DFT results

When Ti2TaB in Cmcm is calculated with DFT-r2SCAN, the volume is 14.2 Å³/atom.
When monoclinic PdIr3Se8 in C2/m is calculated with r2SCAN+rVV10, the volume is 19.9 Å³/atom.
We ran r2SCAN+rVV10 on rhombohedral BaSrCuZn in R3m and found that its volume is 34.5 Å³/atom.
We ran DFT-r2SCAN on orthorhombic BaPt2Si in Pnma and found that its volume is 22.6 Å³/atom.
We ran DFT-r2SCAN on tetragonal Ca2IrPt3Ga4 in P-4m2 and found that its volume is 18.5 Å³/atom.
When Sr3Ni2Zn2As4 in P-3m1 is calculated with DFT-r2SCAN, the volume is 21.8 Å³/atom.
When orthorhombic LaMgRhIn3 in Pmma is calculated with DFT-r2SCAN, the volume is 22.8 Å³/atom.
We ran r2SCAN+U on La2ZnNiO6 in C2/m and found that its volume is 11.5 Å³/atom.
When monoclinic Sc2Mg in C2/m is calculated with DFT-r2SCAN, the volume is 24.3 Å³/atom.
When Mn3V2Si3O12 in P-1 is calculated with r2SCAN+U, the volume is 10.4 Å³/atom. In the lab, Mn3V2Si3O12 (Ia-3d) shows a volume of 10.35 Å³/atom (diffraction).
We ran r2SCAN+rVV10 on monoclinic CsBi in P21/c and found that its volume is 48.2 Å³/atom.
We ran r2SCAN+U on rhombohedral TlMg4Mn6O15 in R32 and found that its volume is 11.0 Å³/atom.
We ran DFT-r2SCAN on monoclinic TiVMn2As4 in P2/m and found that its volume is 17.3 Å³/atom.
When monoclinic Cs2Rb(CO3)2 in C2/m is calculated with DFT-r2SCAN, the volume is 19.3 Å³/atom.
When hexagonal U2Co3Ge in P63/mmc is calculated with DFT-r2SCAN, the volume is 14.6 Å³/atom.
When Rb3LiTl4Cl8 in C2/m is calculated with r2SCAN+rVV10, the volume is 31.7 Å³/atom.
We ran DFT-r2SCAN on tetragonal ScTi2SnC in P4/mmm and found that its volume is 16.3 Å³/atom.
When Sc6Fe2Ir in Immm is calculated with DFT-r2SCAN, the volume is 19.3 Å³/atom.
We ran DFT-r2SCAN on triclinic NaBi3V2O10 in P1 and found that its volume is 15.0 Å³/atom. When it is measured, the volume is 14.93 Å³/atom (diffraction).
We ran DFT-r2SCAN on orthorhombic V6Cr5Ge in Immm and found that its volume is 12.9 Å³/atom.
When monoclinic Tl2Zr2SnSe6 in C2/m is calculated with r2SCAN+rVV10, the volume is 28.7 Å³/atom.
We ran r2SCAN+U+rVV10 on NaIn3Cr2Cl9 in C2/m and found that its volume is 24.5 Å³/atom.
When tetragonal K3AuO2 in P42/mnm is calculated with DFT-r2SCAN, the volume is 22.3 Å³/atom.
When orthorhombic Y2HfNiCu2Al3 in Amm2 is calculated with DFT-r2SCAN, the volume is 17.8 Å³/atom.